crystal  space group  system  theory  remark  mean atomic volume [Å³/atom]  expt.
LaYNb2O8  C2  +1.5% biaxial strain in the (010) plane  MACE-MPA-0 (machine-learned potential)  -  13.8  -
Ge1 Ir1 Ni1  Pmn21, #31  -  PET-OMat-S (machine-learned potential)  -  13.5  -
tetragonal K2SnCl6  P4/mnc  +1.2% biaxial strain in the (001) plane  PET-OMAD-S (machine-learned potential)  -  27.9  unstrained K2SnCl6 (P4/mnc): volume = 27.61 Å³/atom (diffraction)
β-copper monobromide  P63mc, #186  -  DFT-PBE  -  23.5  volume = 23.77 Å³/atom (diffraction)
Fe1 Ni2 Pt1  P4mm, #99  -  DFT-PBE  -  12.5  -
CuPt-ordered Ga0.5Al0.5As  -  -  PET-MAD-S 1.6+D3(BJ) (machine-learned potential)  -  22.5  -
Mn2 S3 Zn1  C2/m, #12  C2/m ordering  DFT-PBEsol  not the ground state  15.7  -
vanadium(IV) carbide  P63/mmc, #194  -  LAK  -  10.8  VC (Fm-3m): volume = 9.14 Å³/atom (diffraction)